DFT results

According to MACE-MPA-0 (machine-learned potential), Ta₂IrCo₅ in Amm2, no. 38 (ε_biax = -3.6% in the (010) plane) has a cell volume per atom of 12 Å^3/atom.
Experimentally, NbC (Fm-3m) has a volume of 11.16 Å³/atom (diffraction). At the DFT (r2SCAN) level, NbC in P63/mmc shows a cell volume per atom of 11 Å^3/atom.